Crystal  Symmetry  measured  Method  Volume [Å³ per atom]
diamond (C)  -  volume 5.67 Å³/atom (303 K, diffraction)  PBE  6
trigonal In₃Ni₂  P-3m1  volume 17.65 Å³/atom (diffraction)  LDA  17
GeS2  P42/nmc  GeS2 (I-42d): volume 22.88 Å³/atom (diffraction)  PET-OMat-S+D3(BJ) (machine-learned potential)  22
RuNiSi2  Pmn21  -  r²SCAN  13
tetragonal Bi₂O₂Se  I4/mmm  volume 18.49 Å³/atom (diffraction)  PBEsol  18
chalcostibite CuSbS₂  -  volume 20.70 Å³/atom (diffraction)  PBEsol  20
monoclinic PtPdTe₂  P2₁/m  -  PET-OMat-S (machine-learned potential)  24
orthorhombic CoB  Pnma  volume 7.86 Å³/atom (diffraction)  PBE  8
orthorhombic Ti₂ZrN₃  Immm  -  PBEsol  10
rhombohedral Ag₃Au  R-3m  -  EAM (force field)  17
BaSbCl  Cc  -  PBE  38
CuAgIn2Se4  I-4  -  LDA  25
Na3AsS4  P-421c  -  PBE+D3  22
tetragonal TaLaO₄  I-4m2  TaLaO4 (Cmc21): volume 13.63 Å³/atom (diffraction)  WC  16
tetragonal TiSiO₄  I-4m2  -  rigid-ion Morse (force field)  10
trigonal Te  P3121  volume 33.77 Å³/atom (diffraction)  LDA  31
tetragonal PtCoSi₄  P4/mmm  -  PBE  14
cubic Zr₃HfN₄  Pm-3m  -  PBE  12
orthorhombic ZnMg₃F₈  Immm  -  PET-MAD-S 1.6+D3(BJ) (machine-learned potential)  11
monoclinic In₄S₅Se  C2  -  SevenNet-l3i5 (machine-learned potential)  24
trigonal In₆SbAs₂P₃  P31m  -  GFN1-xTB (tight binding)  28
TaSiC2  R3m  -  MACE-MPA-0 (machine-learned potential)  12
cubic PbCoIrCr  F-43m  -  PET-OMat-S (machine-learned potential)  16
Mg3Sb2  Pn-3m  Mg3Sb2 (P-3m1): volume 26.18 Å³/atom (diffraction)  SCAN  29
cubic CdZn₃Te₄  P-43m  -  r²SCAN  30
Cs2SnBrCl5  I4mm  -  PET-OMat-S (machine-learned potential)  36
rhombohedral Al₄Ga₂InYO₁₂  R3  -  SevenNet-0 (machine-learned potential)  10
cubic TiSrO₃  -  volume 11.85 Å³/atom (diffraction)  LDA  12
Ga4SbP3  P-43m  -  MACE-MPA-0 (machine-learned potential)  23
ZrTiS6  Pm  -  PET-MAD-S 1.6+D3(BJ) (machine-learned potential)  20
beta-NiAs₂  -  volume 16.29 Å³/atom (diffraction)  MACE-MPA-0 (machine-learned potential)  17
cubic Ag₄Mg₃Li  Im-3m  -  PBE  18